| formula | method | calculated density [g/cm^3] | average nearest-neighbor distance [Å] | a-axis lattice constant [Å] | lattice constant b [Å] | unit-cell edge length c [Å] | average distance d$_{avg}$ from Cl to the 2 nearest atoms [Å] | experimental value |
|---|---|---|---|---|---|---|---|---|
| demicheleite-(Cl) (BiSCl) | PBE+D3(BJ) | 6.054 | 2.730 | 7.779 | 3.987 | 9.780 | 2.920 | density 6.04 g/cm³ (298 K, X-ray), a = 7.751, b = 3.995, c = 9.992 Å (diffraction, on the paper's own axes) |